Simulation summary

We ran r²SCAN on the (1 0 -1) surface plane of monoclinic cesium ozonide [#14] and found that its surface energy is 0.12 J/m2.

When chalcopyrite magnesium silicon phosphide is calculated with r²SCAN+rVV10, the volume is 20.7 Å³/atom. Experimentally, it has a volume of 20.65 Å³/atom (diffraction).

When orthorhombic Y2AuTe [#63] is calculated with Boltzmann equation in r²SCAN+rVV10 (remark: without scattering by electrons; metallic, and in good metals electrons carry most of the heat; the lattice part leaves out scattering by electrons, so may be too high), the ratio of the best direction's lattice thermal conductivity to the worst's at 300 K by the Boltzmann equation in r2SCAN is 3.23, the lattice thermal conductivity in its worst direction at 300 K by the Boltzmann equation in r2SCAN is 1.91 W/(m K) and the mean lattice thermal conductivity in r2SCAN with dispersion forces at 300 K is 4.28 W/(m K).

We ran GW (G0W0@HSE06) on zircon-type calcium chromate (start: HSE06) and found that its calculated band gap is 5.22 eV.